We ran HSE06+D3 on Al₄MgLu₂Te₄S₆ (P3̄m1, #164) and found that its calculated E_gap is 2.62 eV. In the lab, SrAl2O4 (P21) shows a band gap of 6.5 eV. When SrAl2O4 (Pnma) is calculated with HSE06, the calculated E_gap is 6.25 eV. We ran r2SCAN+rVV10 on Na₂HI (P3₁21, #152) (spin-unpolarized) and found that its calculated E_gap is 4.23 eV. We ran r2SCAN+rVV10 on Th₂CsI₅ (Pbcm, #57) and found that its calculated E_gap is 0.29 eV. When Sc₂Ge₂O₇ (Fd3̄m, #227) is calculated with DD-r2SCANH with spin-orbit coupling, the calculated E_gap is 6.49 eV. We ran r2SCAN on Sr₂GeN₂ (P4₂/mbc, #135) and found that its calculated E_gap is 0.00 eV. When PdCsSe (P2₁/c, #14) is calculated with r2SCANh, the calculated E_gap is 0.78 eV. We ran HSE06 on RbCsSiTe₃ (C2/m, #12) and found that its calculated E_gap is 1.67 eV. We ran HSE06 on GeSi₂ (Cmcm, #63) and found that its calculated E_gap is 0.82 eV. As measured, PbO2 (P42/mnm) has an optical gap of 1.7 eV (β). When beta-PbO₂ (P4₂/mnm, #136) is calculated with HSE06, the calculated E_gap is 0.27 eV. We ran HSE06 on Ga₂Ge₂SeS (R3m, #160) and found that its calculated E_gap is 0.94 eV. We ran HSE06 on tetragonal ZrOS (P4/nmm, #129) and found that its calculated E_gap is 1.60 eV. When AlLa₃Te₆ (P2₁2₁2, #18) is calculated with r2SCAN, the calculated E_gap is 0.52 eV. In experiments on Ca3SiO (Pnma), the band gap is 0.87 eV (powder, diffuse reflectance). When Ca3SiO (Pnma) is calculated with HSE06, the calculated E_gap is 0.57 eV. We ran HSE06 on Cd₂Zn₂S₄HBr (P2₁/m, #11) and found that its calculated E_gap is 2.87 eV. We ran HSE06 on Bi2SnO4 (I4/mmm) and found that its calculated E_gap is 0.00 eV.